Calculated properties

Formula	Space group	System	Method	Volume [Å^3/atom]	experimental value
Ca4Ag3Ge	R-3m	-0.8% uniaxial strain along [11-20]	SevenNet-l3i5 (machine-learned potential)	25.3	-
Zn<sub>6</sub>S<sub>2</sub>SeTe<sub>3</sub>	#156	-	r2SCAN	24.5	-
C18H8N4Se2	C2/m	at 1 GPa	rVV10	10.0	-
C<sub>3</sub>Se<sub>8</sub>	#2	at 2 GPa	rev-vdW-DF2	21.0	-
GdHO<sub>2</sub>	#11	-	PBEsol	11.3	-
C<sub>14</sub>H<sub>24</sub>Si<sub>2</sub>	#12	-	rVV10	9.5	volume 10.27 Å³/atom (173 K, diffraction)
C9H8INO2S	P-1	at 3 GPa	r²SCAN+D3(BJ)	10.2	C9H8INO2S (P-1) at ambient pressure: volume 12.69 Å³/atom (298 K, diffraction)
PbTe	#194	uniaxial strain ε = -2% along [0001]	r2SCAN	35.3	unstrained PbTe (Fm-3m): volume 33.36 Å³/atom (120 K, diffraction)
MnCo<sub>4</sub>AgSe<sub>8</sub>	#216	-	PBEsol	18.1	-
Co	Cmcm	no spin	r2SCAN	10.0	Co (Fm-3m): volume 11.13 Å³/atom (291 K, diffraction)
HfZrAg8	C2/m	+3.6% uniaxial strain along [100]	HSE06	18.5	-
HgS	#62	-	HSE06+D3	26.1	HgS (F-43m): volume 25.05 Å³/atom (diffraction)